Calculated properties

With DFT-r2SCAN, we obtain for Y4CuSn3 in I-42m a mean atomic volume of 25.7 A^3/atom.
Calculations on AgGaCl₄ in P-1, no. 2 with rev-vdW-DF2 yield a mean atomic volume of 27.4 A^3/atom.
Calculations on LuPaRh2 in P21/c with DFT-r2SCAN yield a mean atomic volume of 20.3 A^3/atom.
With DFT-r2SCAN, we obtain for Sc3Pd3SbAs2 in P-62m a mean atomic volume of 18.1 A^3/atom.
With r2SCAN+rVV10, we obtain for K₂FeCl₅ in C2/c, no. 15 a mean atomic volume of 26.7 A^3/atom.
Calculations on MnGeF₈ in C2/m, no. 12 with r2SCAN+U yield a mean atomic volume of 11.9 A^3/atom.
Calculations on Mg₃Co₅B₂ in Pbam, no. 55 with DFT-r2SCAN yield a mean atomic volume of 11.6 A^3/atom.
With DFT-r2SCAN, we obtain for SnS in P2₁3, no. 198 a mean atomic volume of 27.6 A^3/atom. Measurements on SnS (Pnma) find a volume of 24.19 Å³/atom (diffraction).
With DFT-PBE, we obtain for SrHg in Pm-3m a mean atomic volume of 32.4 A^3/atom. In experiments on it, the volume is 30.16 Å³/atom (diffraction).
Calculations on Ba₃Nb₂O₈ in C2/c, no. 15 with DFT-HSE06 yield a mean atomic volume of 17.5 A^3/atom. In experiments on Ba3Nb2O8 (R-3m), the volume is 17.29 Å³/atom (diffraction).
With r2SCAN+rVV10, we obtain for RhTe₆Br₃ in R-3c, no. 167 a mean atomic volume of 30.9 A^3/atom.
With DFT-r2SCAN, we obtain for NbV2In in Fm-3m a mean atomic volume of 16.9 A^3/atom.
With DFT-r2SCAN, we obtain for KMn₂CuSb₂ in I4₁md, no. 109 a mean atomic volume of 24.6 A^3/atom.
With r2SCAN+U, we obtain for CsLi₂FeF₆ in I4mm, no. 107 a mean atomic volume of 14.8 A^3/atom.
With r2SCAN+rVV10, we obtain for Li7Mn2AgBi4 in Cm a mean atomic volume of 20.5 A^3/atom.
With DFT-r2SCAN, we obtain for Ra₂AcBiO₆ in I4/m, no. 87 a mean atomic volume of 18.2 A^3/atom.
With r2SCAN+rVV10, we obtain for K₂BaPtSe₅ in P2₁/m, no. 11 a mean atomic volume of 28.3 A^3/atom.
Calculations on double perovskite Rb₂LiYBr₆ with DFT-r2SCAN yield a mean atomic volume of 33.0 A^3/atom.
With DFT-r2SCAN, we obtain for FePd in R-3m, no. 166 a mean atomic volume of 13.8 A^3/atom.
With r2SCAN+U, we obtain for KBaCo₂O₄ in I-4, no. 82 a mean atomic volume of 15.0 A^3/atom.
Calculations on VO₂(M1) (treated as non-magnetic) with DFT-r2SCAN yield a mean atomic volume of 9.7 A^3/atom. Measurements on VO2 (P21/c) find a volume of 9.79 Å³/atom (diffraction).
With r2SCAN+rVV10, we obtain for Li₂SnF₆ in R-3, no. 148 a mean atomic volume of 11.7 A^3/atom.
Calculations on NaLiZn₂N₂ in R-3m, no. 166 with DFT-r2SCAN yield a mean atomic volume of 13.0 A^3/atom.
Calculations on MgH(BH₄) in Pbcm, no. 57 with DFT-r2SCAN yield a mean atomic volume of 11.9 A^3/atom.
With DFT-PBE, we obtain for NaReO₄ in P6₂22, no. 180 a mean atomic volume of 21.0 A^3/atom.
With DFT-r2SCAN, we obtain for LiBC₂ in C2, no. 5 a mean atomic volume of 8.2 A^3/atom.
With DFT-r2SCAN, we obtain for Cs₃Pd₆Se₈ in Amm2, no. 38 a mean atomic volume of 30.9 A^3/atom.
With DFT-PBE, we obtain for PbCu₂O₄ in I4₁/a, no. 88 a mean atomic volume of 12.4 A^3/atom.
With DFT-HSE06, we obtain for Li₃AlF₆ in R3, no. 146 a mean atomic volume of 9.4 A^3/atom.
With DFT-r2SCAN, we obtain for Y₂NiOsC₄ in Pmm2, no. 25 a mean atomic volume of 12.8 A^3/atom.
With DFT-HSE06, we obtain for MnTaO3F in Cc a mean atomic volume of 12.2 A^3/atom.
With DFT-PBE, we obtain for Li2La2CS2 in R-3m a mean atomic volume of 20.2 A^3/atom.